Na2Hf3Cl8 (R3m), (11-20) biaxial strain, ε = +4.5% by PBE0@PBE → calculated smallest direct gap 1.690 eV
NbMo5 (Cmmm), (001) biaxial strain, ε = +2% by PET-MAD-S 1.6 (machine-learned potential) → energy relative to the unstrained cell 12.16 meV/atom, mean in-plane stress, positive in tension 5.862 GPa
K5RbS6 (Amm2), (100) biaxial strain, ε = -3% by DFT-PBE → volume 31.2 Å³/atom
Sc2LuAlO6 (P-6m2) by DFT-PBEsol → volume 11.8 Å³/atom
cubic perovskite BaMoO3 (Pm-3m), at 10 GPa by DFT-PBE → density of states within about 0.2 eV of the Fermi level 0.365 states/eV per atom
HfMoTi2O8 (C2/m) by MACE-MPA-0 (machine-learned potential) → volume 11.6 Å³/atom
ScInAlN3 (P3m1) by GW (G0W0 from PBE) → calculated smallest direct gap 3.475 eV
RuCo6 (Cmcm) by DFT-PBEsol → volume 11.4 Å³/atom
CoCuZn4Hg4 (Cmm2), -1.2% axial strain in the [100] direction by SevenNet-0 (machine-learned potential) → energy relative to the unstrained cell 0.520 meV/atom, uniaxial stress, positive in tension -0.690 GPa
CSi9 (I-4) by DFT (LDA) (remark: doubtful: it includes the strain energy of another functional's geometry) → formation energy 0.05 eV/atom
Li2TaNbO6 (R3), (11-20)-plane biaxial strain: +2.25%, cell clamped out of plane by DFT-PBEsol → hole mass (harmonic mean over directions) 1.838 m_e, energy relative to the unstrained cell 8.868 meV/atom, mean in-plane stress, positive in tension 6.197 GPa
MnSbS3 (R-3), (0001)-plane biaxial strain: -2.4%, cell clamped out of plane by rVV10 → mean distance to the nearest neighbour 2.397 Å, shortest distance from S to its first shell of neighbours 2.337 Å, longest distance from S to its first shell of neighbours 2.947 Å
AlN (Fm-3m) by BLYP → volume 8.8 Å³/atom [measured: AlN (P63mc): volume = 10.43 Å³/atom (diffraction)]
Pb2Si3C4Ge (P3m1) by DFT (LDA) → density of states within about 0.2 eV of the Fermi level 0.152 states/eV per atom
Pt3NiGeSi3 (Pm), under 16 GPa by DFT-PBE → lattice constant a 5.422 Å, lattice constant b 3.496 Å, lattice constant c 5.839 Å, density 12.02 g/cm³, mean distance to the nearest neighbour 2.354 Å
TaMoN (P3m1), on the lattice of HfMoN by PW91 → density of states within about 0.2 eV of the Fermi level 0.670 states/eV per atom, mean Fermi velocity 5.054 10⁵ m/s
tetragonal perovskite PTO, +1.6% axial strain in the [110] direction by DFT-PBE → hole mass (harmonic mean over directions) 0.488 m_e
Y2Al5GaN8 (P4/mmm) by PET-OMat-S (machine-learned potential) (remark: without LO-TO splitting) → highest zone-center phonon 798 cm-1
4H-silicon carbide, (0001) biaxial strain, ε = -2.4% by non-SCC DFTB (tight binding) → energy relative to the unstrained cell 23.13 meV/atom, mean in-plane stress, positive in tension -15.75 GPa
Hf2CN (R-3m), +1% axial strain in the [100] direction by DFT-PBE → volume 12.2 Å³/atom
In3Au5O4 (C2/m) by DFT-PBEsol (remark: doubtful: the average over energy may be far from the value at the Fermi level itself, and can even change the other way) → density of states within about 0.4 eV of the Fermi level 0.172 states/eV per atom
Zn2GeSiN4 (P21), (001) biaxial strain, ε = +0.5% by DFT-PBE → calculated band gap 2.50 eV
NaLi2F3 (P2/m), (010) biaxial strain, ε = -1% by DFT-PBE → electron effective mass 0.73 m_e
Zn5S2Se3 (I-4m2), (100)-plane biaxial strain: +1.5%, cell clamped out of plane by PET-OMAD-S (machine-learned potential) → energy relative to the unstrained cell 4.532 meV/atom, mean in-plane stress, positive in tension 2.229 GPa